{"formula": "orthorhombic CuFe2S3", "sg": "Pnma", "xc": "HSE03", "remark": "doubtful: it relaxed to a cell whose proportions differ from the given one's by over 8%", "D(E) averaged from about 0.4 eV below to about 0.4 eV above EF [states/eV per atom]": 0.339}
{"formula": "tetragonal Sr2Pt3AuSi4", "sg": "P-4m2", "case": "neutral Au monovacancy, 40-atom host supercell", "xc": "r²SCAN", "D(E) averaged from about 0.4 eV below to about 0.4 eV above EF [states/eV per atom]": 0.418}
{"formula": "cubic Nb6NiAu", "sg": "Pm-3", "case": "neutral Nb monovacancy, 32-atom host supercell", "xc": "PBEsol", "D(E) averaged from about 0.4 eV below to about 0.4 eV above EF [states/eV per atom]": 1.084}
{"formula": "triclinic BaMg3Ga2", "sg": "P-1", "xc": "r2SCAN+D3(BJ)-ATM", "D(E) averaged from about 0.4 eV below to about 0.4 eV above EF [states/eV per atom]": 0.441}
{"formula": "trigonal Pt2Ge", "sg": "P31m", "case": "Zn at the Ge position (site 1 of 2), site fraction 1/18", "xc": "HSE06", "D(E) averaged from about 0.4 eV below to about 0.4 eV above EF [states/eV per atom]": 0.209}
{"formula": "tetragonal PdIn2", "sg": "I4/mcm", "case": "neutral In monovacancy, 24-atom host supercell", "xc": "r²SCAN", "D(E) averaged from about 0.4 eV below to about 0.4 eV above EF [states/eV per atom]": 0.385}
{"formula": "trigonal La2AgIn3", "sg": "P3m1", "case": "neutral La monovacancy (site 2 of 2), 36-atom host supercell", "xc": "rev-vdW-DF2", "D(E) averaged from about 0.4 eV below to about 0.4 eV above EF [states/eV per atom]": 0.586}
{"formula": "tetragonal GdRu4Sn6", "sg": "I-42m", "case": "Sb at the Sn position (site 1 of 2), 8.33% Sb-doped", "xc": "MS-B86bl", "D(E) averaged from about 0.4 eV below to about 0.4 eV above EF [states/eV per atom]": 0.482, "spin polarisation of the electronic states near the Fermi level [%]": -1.94, "net μ_spin per cell [μB]": 14.17, "largest local spin magnetic moment μ_spin [μB]": 6.868}
{"formula": "B2 PdIn", "xc": "HSE06", "D(E) averaged from about 0.4 eV below to about 0.4 eV above EF [states/eV per atom]": 0.295}
{"formula": "YbCuAl2", "sg": "C2/m", "case": "Hf substituting for Yb (20-fold site), 1 in 9", "xc": "N12", "D(E) averaged from about 0.4 eV below to about 0.4 eV above EF [states/eV per atom]": 0.436}
{"formula": "orthorhombic TaW3S4Se4", "sg": "Pmm2", "case": "Cl at the Se position (next to 3 W), site fraction 1/8", "xc": "rev-vdW-DF2", "D(E) averaged from about 0.4 eV below to about 0.4 eV above EF [states/eV per atom]": 0.310}
{"formula": "rhombohedral Co4Ga3Sn", "sg": "R-3m", "xc": "PBEsol", "D(E) averaged from about 0.4 eV below to about 0.4 eV above EF [states/eV per atom]": 0.579, "spin polarisation of the electronic states near the Fermi level [%]": 10.58, "largest local spin magnetic moment μ_spin [μB]": 0.595}
{"formula": "rhombohedral BiGaSnTe", "sg": "R3m", "xc": "rVV10", "D(E) averaged from about 0.4 eV below to about 0.4 eV above EF [states/eV per atom]": 0.180}
{"formula": "Co3N", "sg": "P6322", "case": "C substituting for N, 1 in 6", "xc": "HSE12", "remark": "doubtful: the cell isn't fully relaxed", "D(E) averaged from about 0.4 eV below to about 0.4 eV above EF [states/eV per atom]": 0.065, "spin polarisation of the electronic states near the Fermi level [%]": -68.39, "net μ_spin per cell [μB]": 37.01, "largest local spin magnetic moment μ_spin [μB]": 2.401}
{"formula": "hexagonal Zr4C2SbS", "sg": "P-6m2", "case": "neutral S monovacancy, 32-atom host supercell", "xc": "PBEsol", "D(E) averaged from about 0.4 eV below to about 0.4 eV above EF [states/eV per atom]": 0.412}
{"formula": "mullite-type Bi2Fe4O9", "xc": "PBEsol", "remark": "not the ground state", "D(E) averaged from about 0.4 eV below to about 0.4 eV above EF [states/eV per atom]": 0.585, "spin polarisation of the electronic states near the Fermi level [%]": -61.74, "largest local spin magnetic moment μ_spin [μB]": 3.446, "experiment": "ordered moment 3.73 μB (single crystal, for Fe, 15 K, single-crystal neutron diffraction)"}
{"formula": "tetragonal La2Rh4CuSn3", "sg": "P-4m2", "xc": "r2SCAN+SOC", "D(E) averaged from about 0.4 eV below to about 0.4 eV above EF [states/eV per atom]": 0.577}
{"formula": "monoclinic SrPt2As2 (010) surface", "sg": "P2_1/c", "case": "4.5 Å thick film", "xc": "mBEEF", "D(E) averaged from about 0.4 eV below to about 0.4 eV above EF [states/eV per atom]": 0.418}
{"formula": "trigonal TaSn2S3Se3", "sg": "P3m1", "xc": "rev-vdW-DF2", "D(E) averaged from about 0.4 eV below to about 0.4 eV above EF [states/eV per atom]": 0.258}
{"formula": "TiAu4Zn3", "sg": "P4/mmm", "case": "neutral Au vacancy, 32-atom cell", "xc": "HSE06", "D(E) averaged from about 0.4 eV below to about 0.4 eV above EF [states/eV per atom]": 0.389}
{"formula": "hexagonal Ti4AlC3", "sg": "P6_3/mmc", "case": "Ni at the Al position, 25% Ni-doped", "xc": "PBEsol", "D(E) averaged from about 0.4 eV below to about 0.4 eV above EF [states/eV per atom]": 0.317}
{"formula": "Mn8Co3NiAl4", "sg": "P-43m", "xc": "PBEsol", "remark": "doubtful", "D(E) averaged from about 0.4 eV below to about 0.4 eV above EF [states/eV per atom]": 0.611, "spin polarisation of the electronic states near the Fermi level [%]": 36.88, "largest local spin magnetic moment μ_spin [μB]": 2.486}
{"formula": "orthorhombic Sc2RhGa8", "sg": "Cmmm", "case": "Y at the Sc position, site fraction 1/6", "xc": "HISS", "D(E) averaged from about 0.4 eV below to about 0.4 eV above EF [states/eV per atom]": 0.256}
{"formula": "orthorhombic TaMoSi", "sg": "Pnma", "xc": "AM05", "D(E) averaged from about 0.4 eV below to about 0.4 eV above EF [states/eV per atom]": 0.660}